MS2 run on hP12-WB2 in P63/mmc finished: isotropic shear modulus = 233 GPa, isotropic Young's modulus = 570 GPa, isotropic Poisson's ratio = 0.222, elastic constant C11 = 634 GPa, elastic constant C12 = 154 GPa, elastic constant C13 = 206 GPa
revPBE+D3 run on BaFe2Se3 in Pnma finished: longitudinal speed of sound = 3.42 km/s, transverse speed of sound = 1.90 km/s, Debye temperature = 218 K; vs experimental value: Debye temperature 183 K (polycrystal, calorimetric, T^3 term of a T^3 + T^5 fit to low-temperature heat capacity)
PET-MAD (a learned potential that was trained on r2SCAN), at its own relaxed structure and not DFT's run on Th3Si2 in P4/mbm finished: volume = 25.1 Å³/atom; vs experimental value: volume 25.50 Å³/atom (diffraction)
PBEsol run on Ba3MgTa2O9 in P-3m1 finished: lattice constant a = 5.754 Å, lattice constant c = 7.071 Å; vs experimental value: a = 5.774, c = 7.094 Å (1:2 ordered hexagonal perovskite)
BEEF-vdW run on ZrAu2 in I4/mmm finished: spin moment of Zr = 0.12 μB
r2SCAN+D3 run on CsCl-type RuGa finished: lattice constant a = 2.985 Å; vs experimental value: a = 3.01 Å (CsCl type)
r2SCAN run on sperrylite (PtAs2) finished: elastic constant C33 = 335 GPa, elastic constant C44 = 81.0 GPa, elastic constant C66 = 81.0 GPa
r2SCAN run on orthorhombic PdSe2 finished: lattice constant a = 5.763 Å, lattice constant b = 5.905 Å, lattice constant c = 8.142 Å; vs experimental value: a = 5.72, b = 5.8, c = 7.67 Å (diffraction, on the paper's own axes)